Calculated properties

Na3MoO4Cl (P4/nmm) by revPBE -> calculated E_gap 4.33 eV
alpha-Mg by DFT (PBE) -> single-crystal elastic constant C33 64.6 GPa, single-crystal elastic constant C44 17.8 GPa, single-crystal elastic constant C66 16.7 GPa; vs experimental value: C33 61.7 GPa (hexagonal, single crystal, 293 K, ultrasonic), C44 16.8 GPa (hcp, single crystal, 298 K), C66 16.9 GPa (hexagonal, single crystal, 298 K)
Be (P63/mmc) by revPBE -> average volume per atom 8.1 Å3/atom; vs experimental value: volume 8.11 Å³/atom (diffraction)
Sr2YNbO6 (P21/c) by PBE+D3 -> optical dielectric constant 4.58
CsPbI2Br (Pnma) by BLYP -> formation enthalpy -1.20 eV per atom
Ce3Ga3Ge2O10S3 (P-62c) by r2SCANh -> net magnetic moment μ 0.14 μB/atom
ZrAu2 (I4/mmm) by DFT (PBE) -> net magnetic moment μ 0.00 μB/atom
γ-CuBr (F-43m) by HSEsol -> calculated E_gap 2.08 eV; vs experimental value: band gap 2.91 eV (zinc blende, 300 K)
Y3Fe5O12 (Ia-3d) by RPBE -> static εr 30.3; vs experimental value: static permittivity 15 (garnet, commercial microwave garnet)
ScPd (Pm-3m) by MACE-MPA-0 (a learned potential that was trained on PBE), at its own relaxed structure and not DFT's -> formation enthalpy -0.90 eV per atom; vs experimental value: formation enthalpy -179 kJ/mol
Er (P63/mmc) by revTPSS -> cell length a 3.531 Å, cell length c 5.484 Å; vs experimental value: a = 3.559 Å
zinc-blende BP (F-43m) by PET-OMat, harmonic, on a structure that the potential relaxed and DFT didn't (remark: without LO-TO splitting) -> highest Γ-point phonon frequency 799 cm⁻¹; vs experimental value: highest zone-centre phonon 794 cm⁻¹ (zinc blende, 300 K, Raman scattering)
Pb4(BO3)2(SO4) (P21/c) by HSE06+D3 -> calculated E_gap 4.18 eV; vs experimental value: band gap 4.03 eV (monoclinic)
hexagonal ReB2 (P63/mmc) by RPBE -> P-wave velocity 7.43 km/s, transverse acoustic velocity 4.64 km/s, TD 720 K; vs experimental value: Debye temperature 738 K (polycrystal, 300 K, from elastic constants, resonant ultrasound spectroscopy)
Ti2Ag (I4/mmm) by r2SCAN+D4 -> average volume per atom 16.9 Å3/atom
AlB2-type CrB2 (P6/mmm) by revPBE -> single-crystal elastic constant C33 403 GPa, single-crystal elastic constant C44 144 GPa, single-crystal elastic constant C66 227 GPa; vs experimental value: C33 343.3 GPa (single crystal, 300 K, rectangular parallelepiped resonance), C44 143.1 GPa (single crystal, 300 K, rectangular parallelepiped resonance), C66 233.2 GPa (single crystal, 300 K, rectangular parallelepiped resonance)